Simulation summary

- PbLi8O6 (R-3, #148), shear strain of +4.5% between the [1-100] and [0001] directions: PBEsol lowest optical phonon at the zone centre (negative if imaginary) 167.7 cm⁻¹, mean electronic relative permittivity 3.699, long-wavelength refractive index (mean over directions) 1.923
- Hf2CaBaO6 (Pm, #6), uniaxial [010] strain of +0.75%: PBEsol mean electron effective mass 0.55 electron masses
- ZrTiBa2O6 (Fm-3m, #225): MACE-MPA-0+D3(BJ) (machine-learned potential) volume 14.0 Å³ per atom
- WMoS4 (P-6m2), -2% uniaxial strain along [1-100]: GFN1-xTB (tight binding) (remark: doubtful: it relaxed to a cell whose proportions differ from the given one's by over 8%) energy relative to the unstrained cell 3.775 meV/atom, uniaxial stress, positive in tension -3.554 GPa
- WTa2CN2 (Amm2, #38), under biaxial strain of +1.6% in the (100) plane: PBE volume 11.1 Å³ per atom
- In2ScYN4 (R-3m, #166), uniaxial ε_[11-20] = -4.5%, ε⊥ = 0: r2SCAN calculated smallest direct gap 2.250 eV
- TiHfPb2O6 (R3m, #160): PBE+U (remark: doubtful: it includes the strain energy of another functional's geometry) energy relative to the Pmm2 structure -1.38 meV/atom
- HfAl4GeSi2O14 (Cm, #8): rSCAN mean electron effective mass 0.52 electron masses
- LiScS2 (R-3m): PBE+D3(BJ)-ATM (remark: without LO-TO splitting) highest zone-center phonon frequency 370 cm⁻¹
- Pd4Co2Ge2Si (Pm, #6): PBE density 9.258 g/cm³, mean distance to the nearest neighbour 2.396 Å, lattice constant a 6.390 Å, lattice constant b 3.555 Å, lattice constant c 6.400 Å, β of the conventional cell 117.8 °
- Mn2Hg2SeTe3 (P3m1, #156): PBE (remark: doubtful) mean distance to the nearest neighbour 2.878 Å
- MnBr2 (C2/m), +3% shear strain between [010] and [001]: rev-vdW-DF2 mean distance to the nearest neighbour 2.668 Å, shortest distance from Mn to its first shell of neighbours 2.668 Å, longest distance from Mn to its first shell of neighbours 2.684 Å
- NbTiSr2O6 (P4/mmm, #123): SevenNet-0 (machine-learned potential) volume 13.0 Å³ per atom
- Na8SeS3 (Pm-3m, #221): PBE Poisson's ratio (Hill average) 0.237, longitudinal speed of sound in a polycrystal 4.955 km/s, transverse speed of sound in a polycrystal 2.909 km/s, elastic Debye temperature 331.0 K
- CuGaBr4, sheet: HSE06 calculated smallest direct gap 1.821 eV
- Li8SrMgB4O12 (P2/m): HSE06@PBE calculated smallest direct gap 6.375 eV
- Al2Ga2InYP6 (Cm, #8), biaxially strained by -2.4% in the (010) plane, cell otherwise fixed: MACE-MPA-0 (machine-learned potential) energy relative to the unstrained cell 14.79 meV/atom, mean in-plane stress, positive in tension -4.346 GPa
- TaWS3Te (P3m1, #156): LDA volume 18.8 Å³ per atom
- HfSi3C2Ge2 (Cmm2, #35): PBEsol (remark: doubtful: it includes the strain energy of another functional's geometry) formation energy 0.17 eV per atom
- SnS2 (P63/mmc): PBE+D3(BJ) density 4.616 g/cm³, mean distance to the nearest neighbour 2.631 Å, lattice constant a 3.597 Å, shortest distance from Sn to another atom 2.631 Å [experimental value: SnS2 (P-3m1): density = 4.3 g/cm³]
- SnMgO2 (P4mm, #99), external pressure of 2 GPa: PBE+D3(BJ) lattice constant a 3.917 Å, lattice constant c 12.50 Å, density 4.544 g/cm³, mean distance to the nearest neighbour 2.093 Å, shortest distance from Sn to its first shell of neighbours 2.240 Å, longest distance from Sn to its first shell of neighbours 2.271 Å
- hexagonal close-packed Sr: rev-vdW-DF2 volume 55.4 Å³ per atom [experimental value: Sr (Fm-3m): volume = 56.32 Å³/atom (diffraction)]
- NbSe2, sheet, +1% uniaxial strain along a shortest lattice vector: WC work function 5.64 eV
- SnGeSTe (Cm, #8), uniaxial [010] strain of -2%: mBJ calculated band gap 0.62 eV
- Al2AsSb (P-4m2), +3% biaxial strain in the (001) plane: revPBE volume 28.2 Å³ per atom
- alpha-SnO (P4/nmm, #129), optimized starting from the Cmca phase: MACE-MPA-0 (machine-learned potential) (remark: doubtful: it includes the strain energy of another functional's geometry) formation energy -1.41 eV per atom [experimental value: formation enthalpy = -68.4 kcal/mol, or -1.48 eV/atom (single crystal, 298 K)]
- alpha-Ga2O3 (R-3c, #167), uniaxial [11-20] strain of +2.4%: PBEsol lattice constant a 5.003 Å, lattice constant c 13.38 Å, density 6.337 g/cm³, mean distance to the nearest neighbour 1.931 Å, shortest distance from O to its first shell of neighbours 1.928 Å, longest distance from O to its first shell of neighbours 2.110 Å [experimental value: unstrained Ga2O3 (α (corundum type), R-3c): a = 4.979, c = 13.429 Å (297 K, X-ray diffraction); unstrained Ga2O3 (α, R-3c): density = 6.46 g/cm³]
- Sc3YO6 (R3, #146), uniaxial [0001] strain of +1.6%: PBEsol mean electron effective mass 1.54 electron masses
- Cd4Mg3SeTe6 (Cm, #8), under biaxial strain of +2% in the (001) plane: PET-OMat-S (machine-learned potential) volume 35.1 Å³ per atom
- Pd2PbO3 (Cmmm, #65): LDA density of states within about 0.2 eV of the Fermi level 0.616 states/eV per atom
- Hf2N2O (P2_1/m, #11): SCAN (remark: doubtful: it includes the strain energy of another functional's geometry) energy relative to the C2/c structure 37.78 meV/atom
- beta-ZnNi (Pm-3m, #221): r2SCAN volume 11.6 Å³ per atom [experimental value: volume = 12.30 Å³/atom (diffraction)]